Calculated properties

orthorhombic RuCoNiGe₆ (Imm2, #44) by DFT (PBEsol) → crystal density 7.827 g/cc, mean nearest-neighbor separation 2.437 Å, cell parameter a 4.006 Å, b 5.723 Å, cell length c 12.11 Å, mean first-shell distance ⟨R⟩ for the Ge site 2.686 Å
orthorhombic GaAlN₂ (Pmn2₁, #31), under biaxial strain of -3% in the (100) plane by PBE0@PBE → calculated direct gap Eg,dir 5.240 eV
cubic MnAuNiIn (F4̄3m, #216) by revPBE → magnetic moment 1.01 Bohr magnetons per atom
tetragonal HfWS₈ (P422, #89) by revTPSS (remark: doubtful: it includes the strain energy of another functional's geometry) → ΔEf -0.55 eV/atom
B1 CrN by DFT (PBEsol) (remark: not the ground state) → density of states N(E) averaged over approximately EF ± 0.2 eV 0.901 states/eV per atom, average electron speed at the Fermi level 3.172 10⁵ m/s, spin polarization P close to the Fermi level 30.80 %, max. atomic spin moment ms 1.387 Bohr magnetons; vs lab value: ordered moment 2.4 μB (for Cr, in the orthorhombic phase below the Néel point, by neutron diffraction)
cubic Zr₂CO (Fd3̄m, #227) by SevenNet-0 (machine-learned potential) → bulk modulus 193 GPa
trigonal Sn₃C₂Ge (P3m1, #156) by PBE+D3(BJ) → density of states N(E) averaged over approximately EF ± 0.2 eV 0.186 states/eV per atom
fcc Mo by DFT (PBEsol) → density of states N(E) averaged over approximately EF ± 0.2 eV 1.224 states/eV per atom, average electron speed at the Fermi level 5.559 10⁵ m/s, energy relative to bcc 441.4 meV/atom
tetragonal WCrO₆ (P4/mmm, #123) by DFT (PBE) → density of states N(E) averaged over approximately EF ± 0.2 eV 0.447 states/eV per atom
orthorhombic PdNi₃ (Cmmm, #65), under uniaxial strain of +1% in the [001] direction, other dimensions fixed by DFT (PBE) → mean nearest-neighbor separation 2.575 Å, shortest bond length from Ni to its first coordination sphere 2.575 Å, d_max from Ni to its first coordination shell 2.646 Å
BaSrZr2O6 (P4/mmm), +0.75% biaxial strain in the (001) plane by DFT (PBEsol) → atomic volume 14.5 Å³/atom
orthorhombic TiSi (Cmmm, #65), biaxially strained by +3% in the (100) plane, cell otherwise fixed by DFT (PBE) → density of states N(E) averaged over approximately EF ± 0.2 eV 0.629 states/eV per atom, energy difference ΔE with respect to the unstrained lattice 20.51 meV/atom, avg. in-plane stress (+ = tension) 7.717 GPa